Compound & Space group & System & Theory & Remark & Result & experiment \\
\hline
In2S2Te & R3m & - & r2SCAN+rVV10 & - & average volume per atom 25.2 Å3/atom & - \\
3R-WS2 & R3m & -1.2% uniaxial strain along [1-100] & rev-vdW-DF2 & without LO-TO splitting & maximum zone-center phonon frequency (no LO-TO splitting) 428 cm⁻¹ & WS2 (P63/mmc): highest zone-centre phonon = 438 cm⁻¹ (at 300 K, by infrared reflectance, on a pressed pellet) \\
scandium lanthanum gallium oxide (Sc$_{4}$La$_{3}$GaO$_{12}$) & P$\bar{1}$ & - & GGA-PBEsol & - & lowest zone-center optical phonon frequency (negative if imaginary) -82.61 cm⁻¹; average high-frequency dielectric constant 4.726; n$_{avg}$ (long-wavelength limit, mean over directions) 2.174 & - \\
Hf2Zr2S5Te3 & Pm & - & DFT-LDA & - & heat of formation -1.45 eV per atom & - \\
double perovskite LiLa$_{2}$NbO$_{6}$ & - & +4.5% [001]/[010] shear strain & optB86b-vdW & - & calculated band gap 3.52 eV & - \\
chalcopyrite CdGeAs$_{2}$ & - & - & AM05 & - & average volume per atom 25.3 Å3/atom & - \\
ThCdNAs & R$\bar{3}$m & uniaxially strained by +1.5% along [11$\bar{2}$0] & r2SCAN+rVV10 & - & calculated band gap 0.76 eV & - \\
In$_{2}$Ga$_{4}$AsN$_{3}$Sb$_{2}$ & P1 & - & optB86b-vdW & - & electronic DOS in a window of about ±0.4 eV centered on the Fermi energy 0.120 states/eV per atom & - \\
Sc$_{4}$Sb$_{3}$Se & Cmmm & - & r²SCAN & - & heat of formation -1.31 eV per atom & - \\
PbGeSi$_{6}$ & R3m & - & PET-MAD-S 1.6 (machine-learned potential) & - & Voigt–Reuss–Hill shear modulus 41.04 GPa; aggregate Young's modulus Y (VRH) 103.6 GPa; C$_{11}$ 132.1 GPa; C$_{12}$ 46.71 GPa; C$_{13}$ 39.26 GPa; C$_{33}$ 140.4 GPa & - \\
lithium yttrium aluminum oxide (Li$_{2}$YAlO$_{4}$) & I$\bar{4}$2m & - & GGA-PBEsol & without LO-TO splitting & maximum zone-center phonon frequency (no LO-TO splitting) 705 cm⁻¹ & - \\
barium phosphide (Ba$_{2}$P) & Fm$\bar{3}$m & - & rev-vdW-DF2 & - & electronic DOS in a window of about ±0.2 eV centered on the Fermi energy 0.767 states/eV per atom; average electron speed at the Fermi level 3.446 10⁵ m/s; Voigt–Reuss–Hill shear modulus 11.43 GPa; aggregate Young's modulus Y (VRH) 30.67 GPa; C$_{11}$ 62.76 GPa; C$_{12}$ 17.03 GPa & - \\
ordered BaS$_{0.5}$Se$_{0.5}$ & P4/mmm & - & SCAN0 & - & calculated min. direct gap 3.867 eV & - \\
MgLaScCd & F-43m & - & r2SCAN+D3(BJ) & - & electronic DOS in a window of about ±0.2 eV centered on the Fermi energy 1.114 states/eV per atom; average electron speed at the Fermi level 2.687 10⁵ m/s & - \\
Al$_{5}$P$_{3}$AsSb & R3m & - & TM & - & calculated min. direct gap 0.959 eV & - \\
ZnInAl$_{3}$ intermetallic & Cm & - & PET-OMAD-S (machine-learned potential) & doubtful & compression modulus 61 GPa & - \\